Calculated properties

PBEsol predicts that orthorhombic Bi2SSe2 [Pnnm] has a V/N of 30 Å³ per atom.
PBEsol predicts that tetragonal SrAl2Se4 [I422] has a long-wavelength refractive index n_∞ averaged over polarisation directions of 2.416 and a birefringence (n_e − n_o) of 0.195.
r²SCAN predicts that tetragonal Al2SnSe [I-42d] has a V/N of 27 Å³ per atom.
r²SCAN gives rhombohedral VTa2N3 [R32] a calculated density of 12.47 g/cm^3, a nearest-neighbor distance averaged over all atoms of 2.166 Å, an a of 4.992 Å, a unit-cell parameter c of 8.415 Å and an average of the 6 shortest interatomic distances from the Ta site of 2.175 Å.
r²SCAN gives GeSi2 [P-3m1] (at 2 GPa) a lowest Γ-point phonon frequency excluding acoustic modes (imaginary reported as negative) of 79.11 cm^-1, an average lattice thermal conductivity at 300 K of 84.17 W/m·K, a phonon thermal conductivity perpendicular to the c-axis at 300 K of 91.09 W/m·K and an isotropic average of the lattice thermal conductivity tensor at 300 K in the absence of isotopic disorder of 97.70 W/m·K.
HSE06 predicts that tetragonal KBiF4 [I41/amd] has a theoretical bandgap energy of 5.9 eV.
PET-OMat-S (machine-learned potential) gives tetragonal Co2MnFe [P4/mmm] a frequency of the highest optical mode at Γ in the computed cell of 306.6 cm^-1 and an E_mix (ref. CoFe and CoMn, both Pm-3m) of 0.496 meV/atom.
EAM (force field) predicts that trigonal Pd9AgAu2 [P-3m1] has a K_0 of 179 GPa.
PBEsol gives MgSeO4 [I-4] (+1.5% biaxial strain in the (001) plane) (remark: without LO-TO splitting) an ω_max(Γ) of 886 cm^-1.
PET-OMAD-S (machine-learned potential) gives Ba2AgP [R-3m] a C44 of 16.44 GPa, a Poisson's ratio ν_H in the Hill approximation of 0.283, a polycrystalline longitudinal elastic wave velocity v_l of 2.888 km/s, an aggregate shear-wave velocity V_S of 1.589 km/s and a Debye temperature from elastic wave velocities of 158.6 K.
PET-OMat-S (machine-learned potential) gives tetragonal V3Nb5 [P4/mmm] a formation energy from the elements of 0.1 eV atom⁻¹.
In experiments on SiF4 (I-43m), the volume is 15.83 Å³/atom (diffraction). LDA predicts that cubic silicon(IV) fluoride [I-43m] has a V/N of 12 Å³ per atom.
rVV10 gives rhombohedral IrSF [R3m] a V/N of 16 Å³ per atom.
HSE06 predicts that Sc6Zn2CO [Fm-3m] has a K_0 of 103 GPa.
In experiments on RuGa2 (Fddd), the thermal conductivity is 7 W/(m K) (polycrystal, 95% dense, 295 K, laser flash). PBEsol predicts that orthorhombic RuGa2 [Fddd] has a lowest Γ-point phonon frequency excluding acoustic modes (imaginary reported as negative) of 79.03 cm^-1, an average lattice thermal conductivity at 300 K of 7.980 W/m·K and an isotropic average of the lattice thermal conductivity tensor at 300 K in the absence of isotopic disorder of 8.220 W/m·K.
HSE06 gives orthorhombic BaAsF [Cmcm] (-1% biaxial strain in the (001) plane) a lowest Γ-point phonon frequency excluding acoustic modes (imaginary reported as negative) of 74.48 cm^-1.
HSE06 gives monoclinic CoZnSi [P21/m] (remark: without LO-TO splitting) an ω_max(Γ) of 453 cm^-1.
HSE12s gives CaNiCuSi2 [I-4m2] a DOS near E_F (about ±0.2 eV) of 0.356 states/eV per atom, a polycrystalline shear modulus in the Voigt-Reuss-Hill approximation of 54.95 GPa, a polycrystalline Young's modulus (Hill) of 140.2 GPa, a C11 of 186.6 GPa, a C12 of 41.80 GPa and a C13 of 77.70 GPa.
B1WC gives orthorhombic Na2PbGeTe2Se2 [Fmm2] (remark: doubtful: it includes the strain energy of another functional's geometry) an E_mix (ref. Na2PbGeSe4 and Na2PbGeTe4, both Cm) of 1.467 meV/atom.
PBEsol gives tetragonal TaZnGa2 [P4/mmm] a DOS near E_F (about ±0.2 eV) of 0.488 states/eV per atom, an average v_F of 6.358 10⁵ m/s, a polycrystalline shear modulus in the Voigt-Reuss-Hill approximation of 51.35 GPa, a polycrystalline Young's modulus (Hill) of 137.2 GPa, a C11 of 172.8 GPa and a C12 of 128.1 GPa.
r²SCAN predicts that trigonal Ga2AlPSb2 [P3m1] (-0.75% uniaxial strain along [1-100]) has a DOS near E_F (about ±0.2 eV) of 0.025 states/eV per atom, an E_strain of 0.422 meV/atom and a stress along the uniaxial loading direction (positive for tension) of -0.699 GPa.
B1WC gives rhombohedral Y2ScInN4 [R3m] a theoretical bandgap energy of 1.8 eV.
PBEsol gives rock-salt MgSe [Fm-3m] a ΔE relative to the NiAs-type structure of -8.83 meV/atom.
PBEsol predicts that cubic Ca2LaFeO6 [Fm-3m] (remark: not the ground state) has a formation energy from the elements of -2.3 eV atom⁻¹.
HSEsol predicts that cubic AgZrRuRh [F-43m] has a K_0 of 196 GPa.
BEEF-vdW predicts that B11 TiAg [P4/nmm] (+2.4% uniaxial strain along [110], other dimensions held) has a lowest Γ-point phonon frequency excluding acoustic modes (imaginary reported as negative) of 80.18 cm^-1.
PBEsol gives CaCd3ZnTe5 [R3m] a formation energy from the elements of -0.5 eV atom⁻¹.
PBEsol gives cubic ScRuNiSn [F-43m] a K_0 of 164 GPa.
BEEF-vdW predicts that orthorhombic La2PdIrAl4 [Amm2] has a theoretical bandgap energy of 0.0 eV.
PBEsol gives hexagonal zirconium monoarsenide [P63mc] a DOS near E_F (about ±0.2 eV) of 1.742 states/eV per atom, an average v_F of 1.631 10⁵ m/s, a ħω_p (directional average) of 2.985 eV, a Drude ħω_p (ab-plane component) of 2.983 eV, a Drude ħω_p (c-axis component) of 2.990 eV and a direction-averaged ρλ of 10.50 10⁻¹⁶ Ω m².
r2SCAN+SOC gives TaNbW2C3 [R3m] a theoretical bandgap energy of 0.0 eV.
In the lab, NiB (Cmcm) shows a volume of 8.02 Å³/atom (diffraction). LDA predicts that orthorhombic nickel monoboride [Cmcm] has a V/N of 8 Å³ per atom.